DFT results

HSE06+D3 gives a sheet of Sn₄GeS₅Se₅ in Cm (layer number N = 1) a ⟨dNN⟩ of 2.559 Å, a distance between the outermost atomic planes of 3.139 Å, a cell length a of 3.684 Å and a lattice constant b of 31.88 Å. PET-MAD-S 1.6 (machine-learned potential) gives the (11-20) surface of Cs3F2Cl in P-3m1 (11.0 Å film) a surface energy per unit area of 0.26 J/m². LDA predicts that Bi substituting for Sb in Cs2SnSb2 in C2/c (1 in 12) (remark: doubtful: it includes the strain energy of another functional's geometry) has a substitution energy E_sub of 0.12 eV. vdW-DF2 predicts that In₄GaP₅ in I-4m2 has a calculated electronic band gap of 0.49 eV. As measured, Ga0.2In0.8P (alloy, F-43m) has a band gap of 1.54 eV (single crystal, 300 K, direct, absorption). HISS predicts that the (001) surface of ZrNbO4 in C2/m (19.2 Å film) (remark: doubtful: a missing or small moment may come from starting with too little spin, or none) has an electron work function of 2.32 eV. LDA predicts that Ru₂BC₃ in Fmm2 (remark: doubtful: the cell and its end members may not have kept one structure) has a RuB₂–RuC₂ mixing energy (Pmmn endmembers as reference) of 79.38 meV atom⁻¹. HSE06 gives lanthanum incorporated on the niobium sublattice (La_{Nb}) in trigonal LiNbO₃ (substituted fraction x = 1/8) a calculated maximum gap around the Fermi energy of 2.176 eV, a calculated gap between the highest occupied and lowest unoccupied levels of 2.176 eV, a total magnetization of the cell of 2 μ_B and a highest spin magnetic moment among all atomic sites of 0.622 μ_B. Experimentally, undoped LiNbO3 (R3c) has an optical gap of 3.78 eV. PET-OMat-S (machine-learned potential) gives the Ni₄Al(001) surface in I4/m (slab thickness = 3.5 Å) a surface energy per unit area of 2.21 J/m². HISS gives V₂Ir₃Zn in P4/mmm a density of states N(E) averaged over approximately EF ± 0.4 eV of 0.582 states/eV per atom. r2SCAN-L gives boron incorporated on the carbon sublattice (B_{C}) in TiTaCN in R3m (substituted fraction x = 1/7) a density of states N(E) averaged over approximately EF ± 0.4 eV of 0.335 states/eV per atom. HSE06 predicts that lanthanum incorporated on the scandium sublattice (La_{Sc}) in rock-salt ScN in Fm-3m (substituted fraction x = 1/16) has a calculated maximum gap around the Fermi energy of 0.913 eV and a calculated gap between the highest occupied and lowest unoccupied levels of 0.913 eV. In the lab, undoped ScN (rock salt, Fm-3m) shows a band gap of 1.2 eV (ARPES). PET-OMat-S (machine-learned potential) predicts that Ag3Rh3Co6Al4 in Cm has a Debye temperature from elastic constants of 365.4 K. PBEsol+D3(BJ) gives a neutral hydrogen vacancy (V_{H}) (4-fold site) in CsNa₂H₃ in Immm (relative to the pure elements, supercell of 30 atoms) (remark: doubtful: it includes the strain energy of another functional's geometry) a defect formation energy of 1.00 eV. r2SCAN predicts that the Zn₄S₃Te(11-20) surface in R3m (slab thickness = 5.9 Å) has a surface energy per unit area of 0.41 J/m². BEEF-vdW predicts that IrCo4Al5 in P4/mmm has a density of states N(E) averaged over approximately EF ± 0.2 eV of 0.440 states/eV per atom. WC predicts that the Mg₆Rh₂Pd(0001) surface in P-3m1 (slab thickness = 16.9 Å) has a density of states N(E) averaged over approximately EF ± 0.2 eV of 0.323 states/eV per atom. rVV10 gives a sheet of Bi2Sb4S3Te6 in Cm (2 layers) (remark: doubtful) an ionization potential (IP) of 5.26 eV. PBEsol predicts that the Pd₂PtGe₂(010) surface in Cmc2₁ (slab thickness = 20.4 Å) has an electron work function of 4.64 eV. HSE06 predicts that the (101) surface of Ta3WRu2 in P4/mmm (6.0 Å film) (remark: doubtful: it includes the strain energy of another functional's geometry) has a surface energy per unit area of 3.43 J/m². r2SCAN+D3(BJ) gives a neutral K vacancy in RbKSe5 in Cm (28-atom cell) a calculated maximum gap around the Fermi energy of 1.127 eV and a calculated gap between the highest occupied and lowest unoccupied levels of 0.000 eV. r2SCAN gives Ga substituting for Zn in Ir3Zn in I4/mmm (1 in 8) a substitution energy E_sub of -0.36 eV. DD-RSH-CAM gives CdSiPAs in I212121 a calculated electronic band gap of 1.78 eV. r2SCAN gives the (100) surface of Co8Sn in I4/mmm (11.3 Å film) a density of states N(E) averaged over approximately EF ± 0.2 eV of 0.693 states/eV per atom, an electron spin polarization in an energy window around EF of -52.68 % and a highest spin magnetic moment among all atomic sites of 2.085 μ_B. HSE06 predicts that a neutral O vacancy in Sc3ZrO in Pm-3m (35-atom cell, from the pure elements) (remark: doubtful: it includes the strain energy of another functional's geometry) has a defect formation energy of 5.11 eV.